1. MnP-type nickel monosilicide (space group #62), +2.4% uniaxial strain along [001], other dimensions held: GFN1-xTB (tight binding) (remark: doubtful: it relaxed to a cell whose proportions differ from the given one's by over 8%; without LO-TO splitting) ω_max(Γ) 286 cm⁻¹; vs observed: NiSi (Pnma): highest zone-centre phonon = 398 cm⁻¹ (film, Raman scattering at room temperature)
2. wurtzite indium nitride: PET-MAD-S 1.6+D3(BJ) (machine-learned potential) (remark: without LO-TO splitting) ω_max(Γ) 579 cm⁻¹; vs observed: InN (F-43m): highest zone-centre phonon = 457 cm⁻¹ (film, Raman scattering)